Computed values

GeRu3Si2Zr3 (P-62m) (P-62m atomic arrangement with 42% mixed pairs) was studied in DFT-PBEsol, where its heat of formation equals -0.95 eV per atom. Within DFT-r2SCAN, BCdCl2CsO3Zn (R3) (pressurized to 0.5 GPa) is found to have a mean atomic volume of 24.6 Å3/atom. AsISr2 (R-3m) was studied in PET-OMat-S (machine-learned potential), where its G_Hill equals 15.49 GPa, its aggregate Young's modulus Y (VRH) equals 38.55 GPa, its c11 equals 51.80 GPa, its c12 equals 14.15 GPa, its c13 equals 14.63 GPa and its c33 equals 38.04 GPa. ClCs2I3Mg (Immm) was studied in DFT-PBEsol (remark: doubtful), where its hole eff. mass (directional harmonic avg.) equals 3.733 m0. Co2Ru5 (C2/m) (spiral magnetic structure, 120° turn angle) was studied in AM05, where its magnetic moment per atom equals 0.00 μ_B/atom. Within DFT-r2SCAN, TiSiC2 (P63mc) (-1.5% uniaxial strain along [11-20]) is found to have a lattice parameter a of 3.181 angstrom, a c of 10.71 angstrom, a crystal density of 3.574 g/cm³, an average nearest-neighbor distance of 1.925 angstrom, a distance from titanium to the closest atom in its first coordination shell of 1.991 angstrom and a maximum distance from Ti to its first-shell neighbors of 2.081 angstrom. InAlTeSe2 (Cm) was studied in rVV10, where its crystal density equals 4.910 g/cm³, its average nearest-neighbor distance equals 2.541 angstrom, its lattice parameter a equals 21.05 angstrom, its length of lattice vector b equals 4.111 angstrom, its c equals 6.679 angstrom and its angle between the a and c axes of the conventional cell equals 90.05 deg. Within DFT-PBEsol, BaO6SrZr2 (Imm2) (+2% uniaxial strain parallel to [100]) (remark: doubtful) is found to have a hole eff. mass (directional harmonic avg.) of 2.452 m0. Within rVV10, AsTe2 (R-3m) is found to have a heat of formation of 0.09 eV per atom. Ba2CaLi4P4Sr (C2/m) (-1.5% uniaxial strain parallel to [100]) was studied in DFT-PBEsol, where its hole eff. mass (directional harmonic avg.) equals 0.222 m0, its E(ε) − E(0) equals 0.906 meV atom⁻¹ and its uniaxial stress σ (positive in tension) equals -0.823 GPa. Within DFT-r2SCAN, La5Se4Ti (I4/m) is found to have a crystal density of 5.910 g/cm³, an average nearest-neighbor distance of 3.077 angstrom, a lattice parameter a of 9.806 angstrom, a c of 6.184 angstrom and a mean distance d_avg of the 6 nearest atoms from the Ti site of 3.078 angstrom. Within PET-OMAD-S (machine-learned potential), Ag2ZnGeS4 (I-42m) is found to have a lowest zone-center optical phonon frequency (negative if imaginary) of 51.96 cm^-1. Ni3PtV2 (P4/mmm) was studied in DFT-PBEsol, where its mean atomic volume equals 12.0 Å3/atom. CuHfPd (I4mm) ((110) biaxial strain, ε_∥ = -1.5%, ε_⊥ = 0) was studied in HISS, where its density of states within about 0.2 eV of the Fermi energy equals 0.258 states/eV per atom, its Fermi-surface average of v_F equals 7.050 10⁵ m/s, its E(ε) − E(0) equals 9.651 meV atom⁻¹ and its mean biaxial stress (tension positive) equals -6.714 GPa. Within DFT-r2SCAN, Co4S3Sb4Se (R3) is found to have a heat of formation of -0.35 eV per atom. Within optPBE-vdW, Ba3FeSn2O9 (P-3m1) (-1.6% uniaxial strain along [11-20]) is found to have a density of states within about 0.4 eV of the Fermi energy of 0.106 states/eV per atom, a spin polarisation near the Fermi level of 39.90 %, a highest spin moment of any atom of 3.157 μ_B, an E(ε) − E(0) of 1.624 meV atom⁻¹ and a uniaxial stress σ (positive in tension) of -2.215 GPa. Within DFT-r2SCAN, B2FeW (Pnma) (+1% uniaxial strain parallel to [001]) is found to have a density of states within about 0.4 eV of the Fermi energy of 0.441 states/eV per atom, an E(ε) − E(0) of 0.905 meV atom⁻¹ and a uniaxial stress σ (positive in tension) of 3.077 GPa. Within PBEsol+D3(BJ), CdO8S2Sr (R-3) (remark: doubtful) is found to have a hole eff. mass (directional harmonic avg.) of 3.040 m0. Within WC, C2KO6Sc (R-3) (using the KTlC2O6 cell parameters) (remark: doubtful) is found to have a hole eff. mass (directional harmonic avg.) of 3.210 m0. HgCd3STe3 (R3m) was studied in DFT-PBEsol, where its mean atomic volume equals 31.8 Å3/atom. Within r²SCAN+D3(BJ), Bi3Se4 (R-3m) is found to have a mean atomic volume of 29.1 Å3/atom. In experiments on it, the volume is 29.67 Å³/atom (diffraction). Al2Ru (I4/mmm) (biaxial ε_∥ = -0.75%, (100) plane) was studied in AM05, where its mean atomic volume equals 13.5 Å3/atom. Within PET-OMat-S (machine-learned potential), PdPt3Si4 (Cc) is found to have a G_Hill of 62.67 GPa, an aggregate Young's modulus Y (VRH) of 167.1 GPa, a maximum zone-centre vibrational frequency of the computational cell of 402.2 cm^-1, a ΔE vs. Pm order of -1.313 meV atom⁻¹, an isotropic Poisson ratio (VRH) of 0.333 and an aggregate compressional wave velocity V_P of 4.788 km s⁻¹. HfSnO4 (P4/nmm) was studied in SevenNet-0 (machine-learned potential), where its mean atomic volume equals 11.2 Å3/atom. Cu3NaS2Se2Zr (Cmm2) was studied in DFT-PBEsol, where its mean atomic volume equals 21.3 Å3/atom. Al4As3GaP2 (R3m) ([11-20]–[0001] shear strain: +5.4%) was studied in AK13, where its hole eff. mass (directional harmonic avg.) equals 0.344 m0. Within DFT-r2SCAN, ZrTiO4 (R-3m) is found to have a heat of formation of -3.39 eV per atom. Experiment gives ZrTiO4 (Pbcn) a formation enthalpy of -2024.1 kJ/mol (298 K). Within DFT-PBEsol, Au6Si (R-3) is found to have a crystal density of 17.09 g/cm³, an average nearest-neighbor distance of 2.588 angstrom, a lattice parameter a of 11.81 angstrom, a c of 2.919 angstrom and a mean distance d_avg of the 8 nearest atoms from the Si site of 2.671 angstrom. CoNiRu (P3m1) was studied in DFT-PBEsol, where its heat of formation equals 0.17 eV per atom. Within r²SCANh, CdCu2Se4Ti (Fmm2) is found to have a theoretical VBM–CBM gap of 1.37 eV. CaLaGaSn (Amm2) was studied in SG4, where its density of states within about 0.2 eV of the Fermi energy equals 0.560 states/eV per atom and its Fermi-surface average of v_F equals 3.056 10⁵ m/s. N2Te3O (Cc) was studied in SOGGA11 (remark: doubtful: it includes the strain energy of another functional's geometry), where its heat of formation equals 0.65 eV per atom.